Simulation summary

formula, space group, case, method, result, measured
Cu₂SeS, P3m1, -, DFT-r2SCAN, crystallographic density Dx 5.32 g/cm³; atomisation energy per atom 3.53 eV per atom; N(EF) 0.742 per eV per atom, -
PdCuAuZn, Pmmm, -, DFT-PBEsol, V/N 14.0 Å³ per atom, -
Pt2Si, I4/mmm, -, DFT-PBEsol, formation energy -0.75 eV per atom, formation enthalpy -213.4 kJ/mol
BaNbO₂N, Pmc2₁, -, "a calculation of effective masses (r2SCAN on HSE06's structure, without spin-orbit coupling)", smallest principal effective mass of holes 0.64 m₀; splitting between the top two valence bands at the VBM 1.05 eV; minimum interband spacing to the next-higher band over near-edge electron states 0.19 eV; smallest energy separation to the next band among states near the valence band maximum 0.39 eV; average effective mass of the heavier carrier (r2SCAN) 1.28 m₀, -
CsRbO, F-43m, -, r2SCAN+rVV10, V/N 27.5 Å³ per atom, -
hexagonal La2O3, P-3m1, -, DFT-r2SCAN, bulk elastic modulus 122 GPa, "bulk modulus 102 GPa (powder, high-pressure X-ray diffraction)"
BaHf₂O₅, Cmmm, -, DFT-r2SCAN, net spin moment 0.00 μ_B/atom, -
Th3OsIr2Sn3, P-62m, -, DFT-PBEsol, resistivity of a square wire of width 8 nm at 300 K 55.4 μΩ·cm, -
Ni₃FeO₄, C2/m, -, "a learned potential, quasi-harmonic to first order, on a structure that the potential relaxed and DFT didn't", "αL (directional avg., 300 K, ML potential) 9.0 ppm/K; average coefficient of linear thermal expansion between 300 and 1000 K from a machine-learned interatomic potential 10.5 ppm/K; MLIP-predicted mode-averaged Gruneisen parameter at T = 300 K 1.46; constant-volume temperature derivative of pressure at 300 K from a machine-learned force field 5.30 MPa/K", -
Ba₃Ge₂O₄Te₃, R3m, -, DFT-r2SCAN, theoretical Kane energy at the minimum direct band gap 0.00 eV, -
TlTaBr₅Cl₃, P1, -, DFT-r2SCAN, net spin moment 0.00 μ_B/atom, -
TaH, I-4m2, -, "PBEsol, harmonic", "lowest zone-centre optic phonon wavenumber calculated with PBEsol (negative when imaginary) 1118 1/cm; PBEsol maximum zone-center phonon frequency without the nonanalytic term 1384 1/cm; PBEsol-calculated frequency of the lowest-lying cell-doubling phonon (negative for an unstable mode) 114 1/cm; PBEsol minimum phonon frequency ω_min (negative if imaginary, otherwise set to 0) 0 1/cm; PBEsol highest phonon frequency ω_max 1448 1/cm; centroid of the PBEsol phonon density of states 723 1/cm", -
Nb4CoBe, P4/mcc, -, DFT-r2SCAN, V/N 15.2 Å³ per atom, -
ZrGa₂, Fd3̄m, -, DFT-r2SCAN, theoretical Eg 0.00 eV, -
HfZrO₄ (hafnium zirconate), I4̄m2, -, DFT-r2SCAN, "largest squared coupling factor of the longitudinal thickness mode 0.0 %; maximum longitudinal piezoelectric strain coefficient 1.0 pC/N; maximum longitudinal piezoelectric stress coefficient 0.05 C m⁻²; highest e31,f of a substrate-clamped film 0.09 C m⁻²; maximum longitudinal piezoelectric voltage coefficient 7.8 mV m/N; maximum piezoelectric energy-harvesting FOM (e31,f)²/(ε_0ε_r) 0.1 GPa", -
Li₃Ni₂Si₂, R3̄m, -, DFT-r2SCAN, net spin moment 0.00 μ_B/atom, -
ThCoSi, P4/nmm, -, DFT-r2SCAN, crystallographic density Dx 9.26 g/cm³; atomisation energy per atom 5.78 eV per atom; N(EF) 0.507 per eV per atom, -
MgAl₂S₄ (magnesium thioaluminate), P6₃mc, -, DFT-HSE06, theoretical Eg 2.99 eV, "MgAl2S4 (Pnma): band gap 4.14 eV (single crystal, 300 K, optical energy gap)"
Ba₂ZrTiS₆, I4/m, -, derived from perturbation theory for the dielectric response (r2SCAN), largest principal refractive index 3.40; max. principal BEC of Zr 8.59 e, -
Cs₂LiYBr₆ (cesium lithium yttrium bromide), Fm3̄m, gap: HSE06, "the Bethe-Salpeter equation (on r2SCAN's bands, from HSE06's gap)", energy of the lowest optically active exciton (with Eg from HSE06) 4.39 eV, -
ScRh4Ge2, P42/mnm, -, DFT-r2SCAN, V/N 15.6 Å³ per atom, -
Hg2CdBr6, C222, -, r2SCAN+rVV10, net spin moment 0.00 μ_B/atom, -
SbBO₃, P2₁/c, -, "a learned potential, harmonic, on a structure that the potential relaxed and DFT didn't", "lowest zone-center optical phonon frequency (MLIP, imaginary shown as negative) 45 1/cm; ML-potential frequency of the top Gamma-point phonon excluding the LO shift 1406 1/cm; minimum phonon frequency over cell-doubling q-points with a machine-learned interatomic potential (negative values denote imaginary frequencies) 25 1/cm; imaginary soft-mode frequency from an ML potential (most negative value, 0 if none) 0 1/cm; highest phonon wavenumber calculated with a machine-learning force field 1494 1/cm; average phonon frequency from a machine-learning interatomic potential 516 1/cm", -
FeTiS, F4̄3m, -, DFT-HSE06, theoretical Eg 2.22 eV, -